Simulation summary

With hybrid DFT (HSE06), we obtain for GeZrO3 (R3m, no. 160) a computed energy gap of 4.7 eV.

With DD-r2SCANH, we obtain for Ag2CaBr4 (C2/m) a computed energy gap of 4.4 eV.

Calculations on ordered Hg0.5Zn0.5Se0.5Te0.5 (Pmm2, no. 25) (on the lattice of CdZnSeTe) with hybrid DFT (HSE06) yield a computed energy gap of 0.7 eV.

With DSH, we obtain for HgBrI (Cmc21) (at 4 GPa) a computed energy gap of 2.2 eV. Experimentally, HgBrI (alloy, Cmc21) at ambient pressure has a band gap of 2.7 eV (approximate absorption edge from UV-vis diffuse reflectance).